Simulation summary

BLYP predicts that hexagonal AsClHg$_{3}$S$_{4}$ in P6$_{3}$mc (remark: it relaxed far from the starting structure) has an average volume per atom of 53 Å^3/atom.

G0W0 from PBE predicts that rhombohedral AsSe$_{3}$Tl$_{3}$ in R3m (on the r2SCAN+rVV10 structure) has a computed electronic band gap of 1.2 eV. Experiment gives it a band gap of 1.3 eV.

G0W0 from HSE06 with spin-orbit coupling gives MnGeP2 in I-42d (on the r2SCAN structure) a computed electronic band gap of 2.0 eV.

PET-OMAD, harmonic, on a structure that the potential relaxed and DFT didn't predicts that wakefieldite (O$_{4}$VY) (remark: without LO-TO splitting) has a maximum zone-center phonon frequency (no LO-TO splitting) of 889 cm-1. Experiment gives it a highest zone-centre phonon of 891.1 cm⁻¹ (Raman).

revPBE gives CdCl2-type CoCl2 in R-3m (remark: it relaxed far from the starting structure) a cell length a of 3.612 Å and a unit cell dimension c of 23.604 Å. When it is measured, a = 3.544 Å (CdCl2 type).

r2SCAN+D3 gives orthorhombic K$_{3}$S$_{4}$Sb an E$_{f}$ of -1.1 eV atom⁻¹.

vdW-DF3-opt2 gives orthorhombic BaF$_{4}$Mn in Cmc2$_{1}$ a C$_{33}$ of 62.2 GPa, a C$_{44}$ of 18.8 GPa and a C$_{66}$ of 22.8 GPa.

DFT (PBEsol) gives tetragonal Cu$_{2}$Sc in I4/mmm a cell length a of 3.251 Å and a unit cell dimension c of 8.242 Å.

rVV10 gives U3Si in I4/mcm a cell length a of 6.111 Å and a unit cell dimension c of 8.701 Å. As measured, U3Si (I4/mcm) has a = 6.017, c = 8.679 Å (body-centered tetragonal, X-ray diffraction).

r2SCAN0 gives orthorhombic AgI$_{2}$O$_{8}$V in Pccn a computed electronic band gap of 4.0 eV.

G0W0 from r2SCAN predicts that triclinic P$_{4}$Ru (on the r2SCAN structure) has a computed electronic band gap of 1.6 eV. As measured, it has a band gap of 0.64 eV (h, triclinic, powder, 400 to 550 K, thermal gap, twice the resistivity activation energy, resistivity vs temperature).

HSE06 hybrid DFT gives monoclinic CuIn$_{3}$K$_{2}$Se$_{6}$ in C2/c (on the r2SCAN+rVV10 structure) a computed electronic band gap of 1.8 eV.

RPBE predicts that hexagonal InSc$_{3}$ in P6$_{3}$/mmc has an average volume per atom of 24 Å^3/atom. In experiments on it, the volume is 23.13 Å³/atom (diffraction).

r2SCAN meta-GGA gives Li2BeF4 in R-3 an E$_{f}$ of -3.3 eV atom⁻¹. Experiment gives it a formation enthalpy of -2255.2 kJ/mol.

r2SCAN meta-GGA gives orthorhombic GeLi$_{4}$S$_{4}$ in Pnma a computed electronic band gap of 2.9 eV. In experiments on it, the band gap is 4.13 eV (orthorhombic).

MS2 gives tetragonal BNi$_{2}$ in I4/mcm an E$_{f}$ of -0.2 eV atom⁻¹. In the lab, it shows a formation enthalpy of -63.8 kJ/mol (tetragonal, 298 K).

CAM-B3LYP predicts that magnetoplumbite-type BaFe$_{12}$O$_{19}$ (on the r2SCAN+U structure) has a computed electronic band gap of 5.7 eV.

PBE0 gives orthorhombic Ca$_{2}$CuO$_{3}$ in Immm a Debye characteristic temperature of 576 K. Measurements on it find a Debye temperature of 513 K (polycrystal, calorimetric, heat capacity fit).

DFT (PBE) predicts that weissbergite (TlSbS2) in P-1 (remark: of the electrons alone, at long wavelengths) has a refractive index n of 2.97 and a Δn of 0.710.

DFT (PBE) gives Rb3Ta2AsS11 in Cc a cell length a of 14.791 Å, a lattice parameter b of 13.478 Å, a unit cell dimension c of 9.879 Å and an interaxial angle β of 97.65 degrees.

PET-OMATPES (a learned potential that was trained on r2SCAN), at its own relaxed structure and not DFT's predicts that B2 RuZr has an average volume per atom of 17 Å^3/atom. Measurements on it find a volume of 17.16 Å³/atom (diffraction).

r2SCAN meta-GGA predicts that Li3BO3 in P21/c (on the r2SCAN+D4 structure) (remark: of the electrons alone, at long wavelengths) has a refractive index n of 1.59 and a Δn of 0.0674.

HSE06 hybrid DFT gives Zn3In2S6 in P3m1 a computed electronic band gap of 0.8 eV. As measured, it has a band gap of 2.74 eV (powder, diffuse reflectance).

vdW-DF3-opt2 predicts that fluorite-type F$_{2}$Pb has a bulk elastic modulus of 73 GPa. Measurements on it find a bulk modulus of 60.17 GPa (fluorite, 298 K, adiabatic, from single-crystal elastic constants, resonance).